MgZrCoIn (F-43m), on the lattice of MgZrIrIn by PBEsol -> electron effective mass m* 1.28 mₑ
Sn4S5Te3 (P3m1), +2% uniaxial strain along [1-100], other dimensions held by rev-vdW-DF2 -> DOS within ~0.4 eV of E_F 0.348 states/eV per atom, total energy per atom referenced to zero strain 2.195 meV per atom, applied uniaxial stress (σ > 0 for tension) 1.471 GPa
Sc₃ZrAu₂ (P4/mmm, tetragonal) by MACE-MPA-0 (machine-learned potential) -> softest optical mode frequency at q = 0 (negative if unstable) 52.43 cm^-1
La₂RhPt₃Ge₄ (P4̄m2, tetragonal), on the lattice of La2RhPt3Si4 by r²SCAN+rVV10 (remark: doubtful) -> DOS within ~0.2 eV of E_F 0.532 states/eV per atom
WCo7 (Fm-3m), on the lattice of WCu7 by optB88-vdW -> magnetic moment per atom 1.03 μ_B/atom
ordered Zn₀.₄Cd₀.₆Se₀.₁S₀.₁Te₀.₈ (P1, triclinic), +1% biaxial strain in the (001) plane by MACE-MPA-0 (machine-learned potential) -> total energy per atom referenced to zero strain 1.065 meV per atom, ⟨σ_∥⟩ (tension positive) 0.531 GPa
C₆H₁₁Cl₃O₂ (P2₁/c, monoclinic) by r²SCAN+D4 -> atomic volume 10.1 Å^3/atom [measured: volume 11.18 Å³/atom (203 K, diffraction)]
Ti5In (Cmmm), +0.75% uniaxial strain along [010] by r2SCAN -> a-axis length 4.142 Å, lattice constant b 12.64 Å, c 4.092 Å, D_calc 5.489 g/cm3, ⟨d_NN⟩ 2.869 Å, shortest In nearest-neighbour distance 2.911 Å
WTi₂Si₂C₅ (R3m, rhombohedral) by TM (remark: doubtful: it includes the strain energy of another functional's geometry) -> formation enthalpy 0.04 eV atom⁻¹
BaIr₂Tl₅ (Immm, orthorhombic), at 1.5 GPa by r2SCAN -> maximum distance from Ir to its first-shell neighbors 2.900 Å, ΔV/V_0 -2.649 %
B2 MgY by TPSS -> DOS within ~0.2 eV of E_F 1.270 states/eV per atom, average v_F 2.929 10⁵ m/s
MnCd₂Bi₃S₆ (C2/m, monoclinic), on the lattice of MnCo2Bi3S6 by HSE06 -> magnetic moment per atom 0.25 μ_B/atom
ordered CdS₀.₂₅Se₀.₅Te₀.₂₅ (P4/mmm, tetragonal) by MACE-MPA-0 (machine-learned potential) -> single-crystal elastic constant C44 21.61 GPa, polycrystalline Poisson's ratio ν (Hill average) 0.295, aggregate compressional wave velocity V_P 3.456 km/s, transverse acoustic velocity v_T in polycrystalline form 1.863 km/s, θ_D^el 213.1 K
Hf₂TaCo₉ (R3̄m, rhombohedral) by r2SCAN -> D_calc 12.07 g/cm3, ⟨d_NN⟩ 2.417 Å, a-axis length 4.680 Å, c 23.24 Å, average Ta-site bond length (20 nearest neighbors) 2.936 Å
MnFe₅Cd₄ (P4/mmm, tetragonal) by OFR2 -> DOS within ~0.2 eV of E_F 0.741 states/eV per atom, spin polarization ratio near the Fermi energy -23.43 %, maximum atom-resolved spin moment 2.675 Bohr magnetons
C₁₇H₁₃F₃O₅S (P1̄, triclinic) by PBEsol+D3(BJ) -> calculated minimum direct band gap 1.721 eV
Cd₅ZnS₂Te₄ (Cm, monoclinic) by PET-OMat-S (machine-learned potential) -> bulk modulus K 40 GPa
Pb₂AlNbO₆ (Fm3̄m, cubic), +2.4% uniaxial strain along [110], other dimensions held by HSE06 -> calculated band gap 3.58 eV
CoI₃ (C2/m, monoclinic) by LDA -> bulk modulus K 27 GPa
ZrTi₂C₃ (Immm, orthorhombic) by optB88-vdW -> DOS within ~0.2 eV of E_F 0.153 states/eV per atom
ordered In₀.₅Al₀.₅Sb₀.₅As₀.₅ (P3m1, trigonal) by PET-MAD-S 1.6+D3(BJ) (machine-learned potential) -> single-crystal elastic constant C44 19.94 GPa, polycrystalline Poisson's ratio ν (Hill average) 0.299, empirical-model Hv 3.877 GPa, aggregate compressional wave velocity V_P 4.257 km/s, transverse acoustic velocity v_T in polycrystalline form 2.281 km/s, θ_D^el 248.3 K
1T-HfS2 (P-3m1), +1% uniaxial strain along [0001] by r2SCAN -> harmonic average of the effective mass of holes over crystal directions 0.354 mₑ
Sr₂Nb₃O₈ (C2/m, monoclinic) by LDA (remark: doubtful: it includes the strain energy of another functional's geometry) -> formation enthalpy -3.13 eV atom⁻¹
LaAuCu₂ (Amm2, orthorhombic) by r2SCAN -> DOS within ~0.2 eV of E_F 0.475 states/eV per atom
GeSi3O8 (Cmmm), on the lattice of SnSi3O8 by HSE06 -> calculated minimum direct band gap 4.709 eV
Re₃Fe (P6₃/mmc, hexagonal) by PBEsol+SOC -> DOS within ~0.2 eV of E_F 1.010 states/eV per atom, maximum magnitude of the site-projected orbital moment 0.069 Bohr magnetons
Ba₂SrIn₃Sn₃H₃ (R3, rhombohedral) by HSE06 -> formation enthalpy -0.50 eV atom⁻¹
ZnPbTe₂ (P4/mmm, tetragonal) by PBEsol -> θ_D^el 184.8 K
C₄H₇I₂NS₂ (Cc, monoclinic), +2.4% uniaxial strain along [010] by r2SCAN (remark: doubtful: two programs disagree under PBEsol) -> c 12.84 Å [measured: C4H7I2NS2 (Cc): a = 16.121, b = 5.95, c = 13.105 Å (293 K, X-ray diffraction, on the paper's own axes)]
IrPt₂Al₄ (C2/m, monoclinic) by PET-OMAD-S (machine-learned potential) -> softest optical mode frequency at q = 0 (negative if unstable) 67.53 cm^-1
MoRh6Ga (P4/mmm) by SevenNet-0 (machine-learned potential) -> formation enthalpy -0.32 eV atom⁻¹
Cd₃SnSi₂O₈ (C2/m, monoclinic) by SCAN (remark: doubtful: it includes the strain energy of another functional's geometry) -> formation enthalpy -1.91 eV atom⁻¹